Experimentally, CdSe (P63mc) has a zone-centre LO phonon of 212 cm⁻¹ (wurtzite, single crystal, E1). HSE06+D3 gives hexagonal CdSe a highest Γ phonon frequency (with NAC) of 215 1/cm.
Measurements on Mn3B4 (Immm) find a volume of 8.24 Å³/atom (diffraction). vdW-DF3-opt2 predicts that Mn3B4 [Immm, no. 71] has a V/N of 7.8 Å³/atom.